Computed values

| crystal | symmetry | theory | volume [Å³/atom] | experimental value |
|---|---|---|---|---|
| ditungsten boride | I4/mcm, no. 140 | r²SCAN | 12.3 | volume 12.26 Å³/atom (diffraction) |
| Ga1 Ni1 Rh1 Zn1 | I$\bar{4}$m2, no. 119 | r²SCAN | 12.7 | - |
| Mg2VNi3Sb3 | I-4m2 | PBE | 18.1 | - |
| copper vanadium selenide | P$\bar{4}$3m, no. 215 | r2SCAN+rVV10 | 21.2 | - |
| Ni9 Si4 Y1 | I4/mcm, no. 140 | r²SCAN | 12.0 | - |
| lanthanum orthophosphate | Cmcm, no. 63 | r²SCAN | 14.0 | LaPO4 (P21/c): volume 12.74 Å³/atom (diffraction) |
| Cs1 O3 Ru1 | P6$_{3}$/mmc, no. 194 | r²SCAN | 18.1 | - |
| ordered Cs$_{0.5}$K$_{0.5}$BaF$_{3}$ | P2$_{1}$/m, no. 11 | r²SCAN | 20.2 | - |